Simulation summary

We ran r2SCAN on Cu and found that its volume per atom is 11.4 Å³ per atom. In the lab, it shows a volume of 11.58 Å³/atom (diffraction).

We ran vdW-DF on vacancy-ordered double perovskite Rb2PdCl6(111) (space group No. 225) (5.7 Å film) and found that its conduction band minimum below the vacuum level is 5.07 eV.

When PdSe2(001) (space group No. 205) (12.4 Å film) is calculated with PET-OMAD-S (machine-learned potential), the γ_surf is 0.31 J/m^2.

We ran PBE+D3(BJ) on hcp Mg (space group P63/mmc) (remark: doubtful) and found that its near-Fermi-level density of states (DOS, window half-width ≈ 0.4 eV) is 0.365 states/eV per atom.

When a sheet of InTe is calculated with HSE06@PBE, the valence band maximum below the vacuum level is 5.80 eV.

We ran PBE on AgSn2(111) (space group No. 225) (3.9 Å film) and found that its work function is 4.18 eV.

When a neutral Na vacancy (4-fold site) in Na3BN2 (space group P21/c) (24-atom cell) is calculated with r2SCAN, the average displacement of first-nearest-neighbor atoms away from the defect site is 0.148 angstrom and the greatest distance moved by any host atom is 0.358 angstrom.

We ran PBEsol on InGa2Al3As6(010) (space group No. 8) (12.2 Å film) and found that its average nearest-neighbor distance is 2.462 angstrom, its slab thickness d between the centres of the outermost atoms is 10.98 angstrom and its min. internuclear distance is 2.427 angstrom.